cubic dysprosium bismuthide (DyBi) (Fm-3m)
functional: DFT-r2SCAN
intrinsic resistivity at 300 K: 24.5 μΩ cm
experimental value: resistivity = 40.2 μΩ cm (single crystal, 300 K, four-probe ac)

rhombohedral Zn<sub>4</sub>In<sub>3</sub>AlP<sub>4</sub>Te<sub>4</sub> (R3m), (11-20) surface plane
functional: DFT-r2SCAN
surface energy γ: 0.63 J m-2

fluorite-type PtGa<sub>2</sub> (Fm-3m), (110) surface plane
functional: DFT-r2SCAN
WF: 4.65 eV

ilmenite-type zinc metatitanate
functional: r2SCANh, of the electrons alone, at long wavelengths
birefringence: 0.211
refractive index: 2.225

BaSr2TiO5 (P4/ncc)
functional: DFT-r2SCAN
magnetic moment per atom: 0.00 μ_B/atom

orthorhombic NaPtRhO<sub>4</sub> (Imma), (001) surface plane
functional: DFT-r2SCAN
remark: may be polar
surface energy γ: 1.46 J m-2

monoclinic vanadium phosphorus trisulfide (VPS<sub>3</sub>) (C2/m)
functional: r2SCAN+rVV10
cell volume per atom: 19.2 A^3/atom

tetragonal TiSnO<sub>3</sub> (I4/m), (310) surface plane
functional: DFT-r2SCAN
surface energy γ: 0.28 J m-2

CrN2H2 (P63/mmc), (0001) surface, no spin
functional: r2SCAN+rVV10
ionization potential (IP): 2.88 eV

monoclinic Y<sub>4</sub>GeSi<sub>3</sub>O<sub>14</sub> (Pm)
functional: DFT-r2SCAN
elastic shear modulus: 60 GPa
Young's modulus E: 153 GPa

rhombohedral InGeSe<sub>3</sub> (R-3)
functional: TASK
calculated TASK band gap indirectness (E<sub>dir</sub> − E<sub>g</sub>): 0.44 eV

triclinic Na<sub>2</sub>HgCd<sub>3</sub>Te<sub>5</sub> (P-1), temperature: 300
functional: Boltzmann equation in r2SCAN
r2SCAN Boltzmann-equation mean phonon linewidth relative to frequency at 300 K: 11.25 %